We ran PBEsol on the (100) face of cesium ruthenium oxide Cs₄RuO₄ [I4/m] (8.5 Å thick film) (remark: not the ground state) and found that its ionization potential (IP) is 1.53 eV.
We ran SOGGA on the (110) surface of Zn2SeTe [I-42d] (18.6 Å film) and found that its ionization potential (IP) is 5.32 eV.
When the (0001) surface of trigonal Te [P3121] (11.9 Å film) is calculated with WC, the ionization potential (IP) is 5.30 eV. In experiments on Te (P3121), the ionisation energy is 4.9 eV (sum of gap and electron affinity).
When the (001) surface of SnGe [P21] (15.1 Å film, hydrogen-capped) is calculated with r2SCAN+D3(BJ)-ATM, the ionization potential (IP) is 5.00 eV.
When the (101̄1) face of calcium nitride (Ca₃N₂) [P3̄m1] (17.8 Å thick film) is calculated with TASK, the ionization potential (IP) is 1.80 eV.
We ran WC on a sheet of GeSe [R-3m] (3 layers) (remark: doubtful) and found that its ionization potential (IP) is 4.02 eV. As measured, GeSe (orthorhombic (GeS-type, Pnma)) has an ionisation energy of 5.47 eV (photoemission).
When the (100) face of orthorhombic perovskite lanthanum yttrium oxide (12.1 Å thick film) is calculated with HISS, the ionization potential (IP) is 6.58 eV.
We ran HSE06 on the (100) surface of K2MnI5 [I4mm] (4.2 Å film) and found that its ionization potential (IP) is 6.46 eV.
When the (010) face of zinc vanadium oxide ZnVO₃ [Cmcm] (5.1 Å thick film) is calculated with PBEsol, the ionization potential (IP) is 4.91 eV.
When the (11-20) surface of Ga2Al3As2Sb3 [R3m] (4.2 Å film) is calculated with HSE12s, the ionization potential (IP) is 5.65 eV.
We ran HSE06 on the (100) face of barium cadmium antimonide Ba₂CdSb₂ [Cmc2₁] (9.7 Å thick film) and found that its ionization potential (IP) is 3.81 eV.
We ran r2SCAN on the (11-20) surface of RbMgCrF6 [P312] (5.2 Å film) and found that its ionization potential (IP) is 6.82 eV.
We ran HSE06 on neutral Va_S (site 1 of 3) in a sheet of Bi₅SbS₃Te₆ (simulation box of 30 atoms) (remark: doubtful: the cells may differ in a second way, such as a distortion that only some of them made, so their differences needn't come from the stated change) and found that its ionization potential (IP) is 5.20 eV.
We ran HSE12 on the (010) face of beryllium zinc telluride BeZnTe₂ [Pna2₁] (12.4 Å thick film) and found that its ionization potential (IP) is 5.95 eV.
When an isolated sheet of CdPSe₂S is calculated with r2SCAN, the ionization potential (IP) is 6.07 eV.
We ran HSE06 on the (010) face of Cd₃Se₂Te [Cc] (3.8 Å thick film) and found that its ionization potential (IP) is 6.01 eV.
We ran HSE06 on the (100) surface of Rb2SrSnTe4 [I-42m] (13.0 Å film) and found that its ionization potential (IP) is 5.79 eV.
When the (112̄0) face of Cd₃ZnS₃Te [P3m1] (10.3 Å thick film) is calculated with HSE06, the ionization potential (IP) is 5.82 eV.
When an isolated sheet of bismuth diselenide (BiSe₂) [C2/m] (1-layer slab) is calculated with rVV10, the ionization potential (IP) is 5.49 eV.
When the (11-20) surface of HgAlSCl [P3m1] (5.4 Å film) is calculated with HISS+SOC, the ionization potential (IP) is 7.12 eV.
When the (010) surface of In3Al2PSb4 [Cm] (8.8 Å film) is calculated with PBEsol, the ionization potential (IP) is 4.80 eV.
When the (001) face of cesium thallium fluoride CsTlF₂ [C2/m] (10.8 Å thick film) is calculated with r2SCAN, the ionization potential (IP) is 5.40 eV.
When the (100) surface of Cd2Zn3S5 [C2] (13.2 Å film) is calculated with r2SCAN, the ionization potential (IP) is 5.86 eV.
We ran HSE06 on the (100) surface of BeHgS2 [Pmn21] (7.4 Å film) and found that its ionization potential (IP) is 6.73 eV.